First-principles data

Ni2RuW2Si4 (P3m1, No. 156) by r²SCAN -> density of states within about 0.2 eV of the Fermi level 0.408 states/eV per atom, shear modulus (Hill average) 74.03 GPa, Young's modulus (Hill average) 197.2 GPa, elastic constant C11 298.8 GPa, elastic constant C12 152.2 GPa, elastic constant C13 141.5 GPa
La6GeTe3S2 (C2/m, No. 12), uniaxial strain ∥ [010]: -1.2% by r²SCAN -> longest distance from La to its first shell of neighbours 3.284 Å, mean transverse strain 0.363 %
luzonite Cu3AsS4, under an applied pressure of 4.5 GPa by HSE -> calculated smallest direct gap 1.107 eV; vs measured: Cu3AsS4 (I-42m) at ambient pressure: band gap 1.2 eV
Pt2Co7Y3 (R-3m, No. 166) by r²SCAN -> volume 15.5 Å³ per atom
BiSnAu (R-3m, No. 166) by r2SCAN+D3(BJ) -> formation energy -0.01 eV per atom
IrCo2Ni2Al5 (R3m) by GGA-PBEsol -> volume 12.0 Å³ per atom
Ga2AuAgLa (P4/nmm, No. 129) by HSE (remark: without LO-TO splitting) -> highest zone-center phonon 204 cm⁻¹
RuVLiSi (F-43m, No. 216) by GGA-PBEsol -> shear modulus (Hill average) 100.9 GPa, Young's modulus (Hill average) 257.9 GPa, elastic constant C11 273.8 GPa, elastic constant C12 152.9 GPa, elastic constant C44 142.4 GPa, Poisson's ratio (Hill average) 0.278
Ge3Se2Te (P3m1, No. 156) by MVS -> hole mass (harmonic mean over directions) 0.407 m_e
Mg2PbZnTe4 (Pm) by SevenNet-l3i5 (machine-learned potential) -> formation energy -0.59 eV per atom
SnMg2SiN4 (I-4, No. 82), (001)-plane biaxial strain: -4.5% by GGA-PBEsol -> lowest optical phonon at the zone centre (negative if imaginary) 209.2 cm⁻¹, mean electronic relative permittivity 5.248, long-wavelength refractive index (mean over directions) 2.291, birefringence (extraordinary less ordinary index) 0.093
SnGa2ZnO6 (R3, No. 146), uniaxial strain ∥ [11-20]: +1% by r²SCAN -> electron effective mass 0.23 electron masses